Simulation summary

formula & symmetry & case & method & remark & result & expt. \\
\hline
I4KNaTl2 & #10 & - & MACE-MPA-0 (machine-learned potential) & without LO-TO splitting & ω_max(Γ) 115 1/cm & - \\
Ag2Cl6GeSr & #146 & - & HSE06 & doubtful: it includes the strain energy of another functional's geometry & formation enthalpy -1.25 eV/atom & - \\
CuIr2Y2 & #71 & - & LDA & - & density of states N(E) averaged over approximately E_F ± 0.2 eV 0.593 states/eV per atom & - \\
IrRuSc2 & #225 & - & HSE06 & - & volume 16.4 Å³/atom & - \\
AlSc2Si2 & #71 & - & HSE06 & - & volume 17.4 Å³/atom & - \\
β1-Ni3Si & - & - & r2SCAN+rVV10 & - & density of states N(E) averaged over approximately E_F ± 0.2 eV 0.540 states/eV per atom; mean Fermi speed 1.595 10⁵ m/s & - \\
V8Rh & I4/mmm & - & PBEsol & - & bulk modulus B_0 215 GPa & - \\
IMgSSbSe & #12 & - & AK13 & - & average electron effective mass 0.56 m₀ & - \\
PtTi2V & #123 & - & r2SCAN & - & ρ(300 K) 21.0 μΩ·cm & - \\
As2BaHf2 & #139 & - & r2SCAN+SOC & - & formation enthalpy -0.98 eV/atom & - \\
CsLiO4S & #216 & - & r2SCAN & - & volume 17.0 Å³/atom & CsLiO4S (Pnma): volume = 16.25 Å³/atom (diffraction) \\
Hf2Zr3Cu & P4/mmm & - & PET-OMat-S (machine-learned potential) & - & elastic tensor component C44 56.31 GPa; polycrystalline Poisson's ratio ν (Hill average) 0.309; polycrystalline P-wave velocity 4.032 km s⁻¹; shear sound speed (polycrystalline) 2.120 km s⁻¹; θ_D from elastic constants 255.8 K & - \\
C4Mo2NbV & #65 & - & r2SCAN & - & calculated density 7.791 g cm⁻³; mean distance to the closest neighbouring atom 2.146 angstrom; lattice parameter along the a axis 6.131 angstrom; b lattice parameter 8.682 angstrom; lattice parameter c 3.073 angstrom; mean distance between the molybdenum site and the 6 closest atoms 2.171 angstrom & - \\
As3In4N & #156 & same cell size and shape as In4NP3 & vdW-DF & - & density of states N(E) averaged over approximately E_F ± 0.2 eV 0.093 states/eV per atom & - \\
AuOs2Sc3 & #123 & - & r2SCAN+SOC & - & density of states N(E) averaged over approximately E_F ± 0.4 eV 0.431 states/eV per atom & - \\
GeSbV & #107 & same cell size and shape as VGeAs & PET-OMAD-S (machine-learned potential) & without LO-TO splitting & ω_max(Γ) 304 1/cm & - \\
Pb3Sn2HgTe6 & C2/m & - & PBEsol & - & formation enthalpy -0.28 eV/atom & - \\
PSiTe2Zr2 & #115 & - & r2SCAN+D3(BJ) & - & density of states N(E) averaged over approximately E_F ± 0.2 eV 0.228 states/eV per atom & - \\
AlAs2In2N & #119 & - & HSE06 & - & volume 21.7 Å³/atom & - \\
Cs3O4V & #44 & same cell size and shape as Tl3VO4 & r2SCAN & - & calculated electronic band gap 4.58 eV & - \\
L12 Pd3Ti & #221 & +1.5% biaxial strain in (111), no Poisson relaxation & SevenNet-l3i5 (machine-learned potential) & - & total energy per atom referenced to zero strain 7.746 meV per atom; ⟨σ_∥⟩ (tension positive) 5.229 GPa & - \\
S2SeTe2Zn5 & #8 & - & SevenNet-0 (machine-learned potential) & without LO-TO splitting & ω_max(Γ) 254 1/cm & - \\
Hg3Be3Se4Te2 & P3m1 & - & PET-MAD-S 1.6 (machine-learned potential) & - & bulk modulus B_0 51 GPa & - \\
diamond (C) & - & +1.2% [111] uniaxial strain & LDA & without LO-TO splitting & ω_max(Γ) 1317 1/cm & unstrained C (diamond, Fd-3m): highest zone-centre phonon = 1332 cm⁻¹ (single crystal, T2g, Raman) \\